GaP18Sb18Sc35 (P3m1, #156), nonmagnetic calculation by r2SCAN meta-GGA → mass per unit volume 4.61 g/cm³, cohesive energy of the solid 4.81 eV per atom, DOS at the Fermi level 0.275 per eV per atom
Ga10Ge2O19 (Cmc21, #36) by HSE06 hybrid DFT → average volume per atom 12.3 Å^3/atom
Ba3O9W2 (R-3c, #167) by r2SCAN meta-GGA → ε∞ (r2SCAN) 3.91
LiTi5Sb3 (P63/mcm) by r2SCAN+rVV10 → mass per unit volume 6.37 g/cm³, energy above the lowest-energy combination of other phases 100 meV atom⁻¹, cohesive energy of the solid 4.34 eV per atom, DOS at the Fermi level 0.47 per eV per atom
C8Hf15N8Ta (P1, #1) by r2SCAN meta-GGA → mass per unit volume 13.29 g/cm³, energy above the lowest-energy combination of other phases 16 meV atom⁻¹, cohesive energy of the solid 7.85 eV per atom, DOS at the Fermi level 0.22 per eV per atom
C3Nb2Y2 (C2/m, #12) by r2SCAN meta-GGA → crystal elongation from the Wulff construction 1.1, equilibrium crystal shape (ECS) flatness 1.044, area fraction of the dominant facet family in the Wulff shape 59 %, area-averaged γ of the equilibrium crystal shape (ECS) 1.64 J/m2, E_f of a 5 nm nanoparticle -0.352 eV per atom, particle sphericity from the Wulff construction 0.86
Mg4TeSe3 (R3m) by HSE06 hybrid DFT → calculated energy gap 2.44 eV
N16Pa15Pr (Im-3m, #229) by GGA-PBEsol (remark: 4f moments left out) → magnetic moment 0.00 μB per atom
Co4La3Si4 (I-43m, #217) by GGA-PBEsol → ΔHf -0.70 eV per atom
HfPt2Si (Pnma, #62), (1 1 0) surface, slab: large by RPBE → DFT-RPBE CO adsorption energy -0.999 eV
SiTe (Pnma, #62) by HSE06 hybrid DFT → calculated min. direct gap 0.35 eV
Li4Nb2Ni3O16Sn3 (Cm, #8) by r2SCAN+U → magnetic moment 0.00 μB per atom
As2Sc3Se (Immm, #71) by r2SCAN+rVV10 → crystal elongation from the Wulff construction 1, equilibrium crystal shape (ECS) flatness 1.008, area-averaged γ of the equilibrium crystal shape (ECS) 0.86 J/m2, E_f of a 5 nm nanoparticle -1.588 eV per atom, particle sphericity from the Wulff construction 0.81
bonaccordite (BFeNi2O5) by r2SCAN+U → average volume per atom 9.4 Å^3/atom; vs experimental value: volume 9.38 Å³/atom (diffraction)
K2O7TeU (P21/c, #14) by G0W0@r2SCAN, before the exciton → calculated fundamental gap from G0W0 without electron–hole interaction 5.27 eV
CoHfP (Pnma, #62) by r2SCAN meta-GGA → mass per unit volume 11.10 g/cm³, energy above the lowest-energy combination of other phases -91 meV atom⁻¹, cohesive energy of the solid 5.92 eV per atom, DOS at the Fermi level 0.10 per eV per atom
fcc Fe (Fm-3m), (111) surface by RPBE → adsorption energy of atomic hydrogen at the GGA-RPBE level -0.58 eV, adsorption energy of atomic nitrogen at the GGA-RPBE level -0.82 eV, RPBE adsorption energy of H relative to that of N 0.24 eV
Cu8In7SbSe8S8 (P1), no spin by r2SCANh → ΔHf -0.57 eV per atom
CrNb36Si23 (Pmm2, #25) by r2SCAN meta-GGA → magnetic moment 0.04 μB per atom
Br3La4Rh2 (P-3m1, #164) by r2SCAN+rVV10 → ΔHf -1.43 eV per atom
Mg3BeTe4 (P-43m) by the study of doping limits (r2SCAN, against HSE06's band edges) → EC − EF at the n-type doping limit 0.88 eV, p-type pinning energy relative to the VBM 0.00 eV
Zr2S3 (C2/m), (001) surface by r2SCAN meta-GGA → work function φ 3.14 eV
NaO4V2 (C2/c, #15) by r2SCAN+U → mass per unit volume 3.77 g/cm³, energy above the lowest-energy combination of other phases 37 meV atom⁻¹
Pb15AsSe16 (Im-3m), no spin by r2SCAN+rVV10 → average volume per atom 28.5 Å^3/atom
Cd3HgO4 (Pmn21, #31), neutral oxygen vacancy defect, O-rich by r2SCAN meta-GGA → defect formation enthalpy ΔHf 1.80 eV
Co3O4 (Fd-3m) by r2SCAN meta-GGA → max. atomic moment 2.35 μB, magnetization 0.00 T, energy of the lowest non-ferromagnetic order relative to the ferromagnetic state -25 meV per magnetic atom; vs experimental value: ordered moment 3.02 μB (normal spinel, for Co)
Cr2LaMo2O12Sr3 (Pm, #6) by r2SCAN meta-GGA → max. atomic moment 2.21 μB, magnetization 0.15 T, modulus of the electron spin polarization P(EF) 100 %, energy of the lowest non-ferromagnetic order relative to the ferromagnetic state 52 meV per magnetic atom
Ga2HfTa3 (Fmm2, #42), (0 1 0) surface by r2SCAN meta-GGA → surface energy per unit area 2.92 J/m2
HfF4 (C2/c) by G0W0@r2SCAN, before the exciton → calculated fundamental gap from G0W0 without electron–hole interaction 9.65 eV
Pt5RaSi12 (C2/m, #12) by r2SCAN meta-GGA → average volume per atom 17.1 Å^3/atom
PrSnGe (Cmcm), (111) surface by RPBE → adsorption energy of atomic nitrogen at the GGA-RPBE level 0.18 eV
Ag4LiSb (Cmmm, #65), (1 3 1) surface by r2SCAN meta-GGA → work function φ 4.35 eV